Calculated properties

Formula	Space group	Case	Theory	Remark	Result	experiment
PbPdF8	P-1, #2	-	HSE	-	calculated minimum direct band gap 3.84 eV	-
Pt2AgGa	I4/mcm, #140	-	r²SCAN	-	bandwidth of hyperbolic dispersion 0.00 eV; C* (CIE L*C*h) 4; color coordinate L* 80; a* (CIE 1976 L*a*b*) 3; b* 3; smallest principal value of ħω_p 2.85 eV	-
BiNbSe2	P-6m2, #187	-	r2SCAN+rVV10	-	volume per atom 22.9 Å³ per atom	-
Sr3SnSe4	R3m, #160	-	r²SCAN	-	optical dielectric constant calculated with r2SCAN 7.18	-
ZnGeTeO6	P312, #149	-	r²SCAN	-	E_f -1.43 eV atom⁻¹	-
LaInTe2	R-3m, #166	-	r²SCAN	-	volume per atom 37.5 Å³ per atom	-
KLi2FeF6	R3	-	r2SCAN+U	-	density ρ 3.00 g/cm^3; ΔE vs. competing phases 59 meV/atom	-
BaNbN2	P4/nmm, #129	-	r²SCAN	the magnetic order is undecided	net spin moment 0.10 μB/atom	-
Rb3Sn2Br9	P3m1, #156	-	r2SCAN+rVV10 with independent particles and HSE06's gap, at long wavelengths	-	zero-frequency birefringence at the independent-particle level 0.099; zero-frequency IPA refractive index n(0) 2.32	-
KBa2BiO	P4/mmm, #123	-	PBEsol, quasi-harmonic to first order	-	PBEsol coefficient of linear thermal expansion (CLTE) at room temperature, averaged over the three axes 25.5 ppm/°C; PBEsol Grüneisen parameter γ at room temperature 2.17	-
Mg3ZnTa2O9	P3c1, #158	gap: G0W0	the Bethe-Salpeter equation (on r2SCAN's bands, from G0W0's gap)	-	calculated first bright exciton energy (based on the G0W0 gap) 5.57 eV	-
MgPt	P4/mmm, #123	-	GGA-PBEsol	-	E_f -0.82 eV atom⁻¹	MgPt (P213): formation enthalpy -157 kJ/mol (give or take 0.022, at 298 K, by solution calorimetry)